HSE06 with spin-orbit coupling where it matters, over all directions gives Sb4SeS5 (Pmn21) (carriers: electrons) an electron effective mass of 0.46 m_e.
HSE06 with spin-orbit coupling where it matters, over all directions gives ZnAl4P4S (P3m1) an electron effective mass of 0.39 m_e.
r2SCAN+rVV10, without spin-orbit coupling, over all directions gives tetragonal AgI an electron effective mass of 0.24 m_e. Experiment gives AgI (phase not stated) an electron mass of 0.53 m_e (weighted average over directions).
r2SCAN+rVV10, without spin-orbit coupling, over all directions predicts that In5S6ScSe3 (P63cm) has an electron effective mass of 0.49 m_e.
HSE06 with spin-orbit coupling where it matters, over all directions predicts that Bi2Se3 (Fddd) (carriers: electrons) has an electron effective mass of 0.16 m_e. In the lab, Bi2Se3 (trigonal, R-3m) shows an electron mass of 0.15 m_e (density-of-states).
r2SCAN+rVV10, without spin-orbit coupling, over all directions gives AgAlO2 (Pna21) an electron effective mass of 0.39 m_e.
r2SCAN, without spin-orbit coupling, over all directions predicts that Li5O5Sb (C2/m) has an electron effective mass of 0.56 m_e.
r2SCAN+rVV10, without spin-orbit coupling, over all directions predicts that RbNbS2 (P63/mmc) has an electron effective mass of 0.67 m_e.
HSE06 with spin-orbit coupling where it matters, over all directions gives B2HgSe2 (R-3m) an electron effective mass of 0.08 m_e.
r2SCAN+rVV10, without spin-orbit coupling gives As3InSr3 (Pnma) an electron effective mass of 0.31 m_e.
HSE06 with spin-orbit coupling where it matters, over all directions gives Ca2NaOSb (P4/mmm) an electron effective mass of 0.21 m_e.
HSE06 with spin-orbit coupling where it matters, over all directions predicts that ScSe2 (C2/m) has an electron effective mass of 0.46 m_e.
r2SCAN, without spin-orbit coupling gives F4SrTl2 (I4/mmm) an electron effective mass of 0.74 m_e.
r2SCAN, without spin-orbit coupling, over all directions gives Rb4TeO5 (P-1) an electron effective mass of 0.45 m_e.
HSE06 with spin-orbit coupling where it matters gives bismuthinite (Bi2S3) (Pnma) (carriers: electrons) an electron effective mass of 0.66 m_e. When Bi2S3 (Pnma) is measured, the electron mass is 0.76 m_e (polycrystal, 3.4e+19 carriers per cm³, 295 K).
r2SCAN+rVV10, without spin-orbit coupling gives HgI3SbZn2 (Pmm2) an electron effective mass of 0.21 m_e.
r²SCAN predicts that β-O2Te (Pbca) has an electron effective mass of 0.52 m_e.